formula  space group  system  experimental value  theory  remark  result
TaGe2 (tantalum digermanide)  I4/mmm, #139  -  TaGe2 (P6222): volume 15.79 Å³/atom (diffraction)  hybrid DFT (HSE06)  -  average volume per atom 16.0 Å^3/atom
Be4TeS3  Pm, #6  -  -  r²SCAN+rVV10  without LO-TO splitting  highest phonon wavenumber at q = 0 (without LO–TO splitting) 643 cm-1
Hf-Ru-Co-Al compound HfRuCoAl  F-43m, #216  -  -  OFR2  -  average volume per atom 14.1 Å^3/atom
potassium lithium copper phosphide KLi2Cu3P2  R-3m, #166  -  -  WC  -  computed energy band gap 0.20 eV
nickel cobalt silicide NiCo2Si2  P3m1, #156  -  -  HSE03  -  average volume per atom 11.4 Å^3/atom
Mn-Ga compound MnGa  P2_13, #198  -  -  DFT (r2SCAN)  -  lowest zone-centre optic mode frequency (negative when imaginary) 58.36 cm-1
W-Cu compound WCu4  I4/mmm, #139  -  -  PET-MAD-S 1.6 (machine-learned potential)  -  bulk modulus B0 168 GPa
In3PAs2  Imm2, #44  -  In3PAs2 (alloy, F-43m): band gap 0.7 eV (0 K, transmission edge and photoluminescence)  hybrid DFT (HSE06)  -  computed Eg^dir 0.687 eV
rubidium lithium magnesium oxide RbLiMgO2  C2/m, #12  -  -  r²SCAN+D3(BJ)-ATM  doubtful  mh* (harmonic average over directions) 3.337 m_0
Sr-Cd-Bi compound Sr2CdBi2  Cmc2_1, #36  in the unit cell of Sr2MgBi2  -  DFT (r2SCAN)  -  computed Eg^dir 0.395 eV
WNb2C3  Amm2  -  -  hybrid DFT (HSE06)  doubtful: it includes the strain energy of another functional's geometry  heat of formation -0.19 eV per atom
CuAgAsO4  I-4, #82  -  -  DFT-PBEsol  -  largest local magnetic moment (spin contribution) 0.497 Bohr magnetons
Y2AgAsTe2  I-4m2, #119  -  -  hybrid DFT (HSE06)  -  lowest zone-centre optic mode frequency (negative when imaginary) 24.41 cm-1
Ag2TeI4  I4/m, #87  under biaxial strain of +0.8% in the (100) plane  -  DFT-PBEsol  -  lowest zone-centre optic mode frequency (negative when imaginary) 33.57 cm-1
potassium lithium scandium bromide K2LiScBr6  I4/m, #87  -  -  PET-OMat-S (machine-learned potential)  -  average volume per atom 30.7 Å^3/atom
Y-Ti-Ga compound YTi2Ga4  I4/mmm, #139  -  volume 17.65 Å³/atom (diffraction)  vdW-DF3-opt2  -  average volume per atom 17.4 Å^3/atom